DFT results

Calculations on PbVH₈ (Amm2) with DFT (PBEsol) (remark: not the ground state) yield a density of 5.300 g/cm³, a mean distance to the nearest neighbour of 1.084 Å, a lattice constant a of 4.547 Å, a lattice constant b of 3.631 Å, a lattice constant c of 10.10 Å and a mean distance from the V site to its first shell of neighbours of 2.046 Å.

Measurements on InAs (F-43m) find a bulk modulus of 57.9 GPa (zincblende). With GFN1-xTB (tight binding), we obtain for zinc-blende InAs (F-43m) a bulk modulus of 52 GPa.

With PET-OMat-S (machine-learned potential), we obtain for Ag3Ga5 (Amm2) a lowest optical phonon at the zone centre (negative if imaginary) of 34.25 cm⁻¹.

With MACE-MPA-0 (machine-learned potential), we obtain for BiIn3O6 (R3) a bulk modulus of 132 GPa.

With PBEsol+D3, we obtain for Mg₅ZnO₆ (C2/m) (biaxial ε∥ = -1%, (001) plane) a volume of 9.2 Å³/atom.

Calculations on zircon ThGeO₄ with DFT (PBEsol) yield a theoretical band gap of 3.90 eV.

With SevenNet-0 (machine-learned potential), we obtain for Pb₂ZrTiO₆ (Pmm2) a lowest optical phonon at the zone centre (negative if imaginary) of 44.64 cm⁻¹.

Experiment gives GaSe0.5S0.5 (alloy, layered hexagonal, P63/mmc) a highest zone-centre phonon of 340 cm⁻¹ (Raman spectroscopy). Calculations on Ga2SeS (P-6m2) with DFT (LDA) (remark: without LO-TO splitting) yield a highest zone-center phonon frequency of 356 cm-1.

With GW (G0W0@PBE), we obtain for CdZrCSe (P3m1) (+2% uniaxial strain along [0001]) a theoretical band gap of 1.39 eV.

Calculations on Ti₃GeO₈ (P4/mmm) with PBE+U yield a volume of 9.5 Å³/atom.

Calculations on Au₃InSb (P2/m) with DFT (PBEsol) yield a density of 12.74 g/cm³, a mean distance to the nearest neighbour of 2.773 Å, a lattice constant a of 5.882 Å, a lattice constant b of 4.800 Å, a lattice constant c of 7.644 Å and a β of the conventional cell of 92.15 °.

With GFN1-xTB (tight binding), we obtain for a sheet of TiSSe a mean in-plane Young's modulus of the sheet of 39.50 N/m.

Experimentally, NaMgF3 (Pnma) has a volume of 11.15 Å³/atom (50 K, diffraction). Calculations on NaMgF₃ (Pm3̄m) with PET-OMAD-S (machine-learned potential) yield a volume of 12.0 Å³/atom.

Calculations on MnTeO₃F (P2₁/c) with DFT (r2SCAN) yield a net magnetic moment of 0.67 μB/atom.

With TPSS, we obtain for a sheet of PdSeO3 an electron affinity of 3.99 eV.

Calculations on maricite NaMnPO₄ (biaxial ε∥ = -0.5%, (100) plane) with DFT (PBEsol) (remark: not the ground state) yield a largest spin moment on one atom of 4.068 μB, an energy relative to the unstrained cell of 0.224 meV/atom and a mean in-plane stress, positive in tension of -0.652 GPa.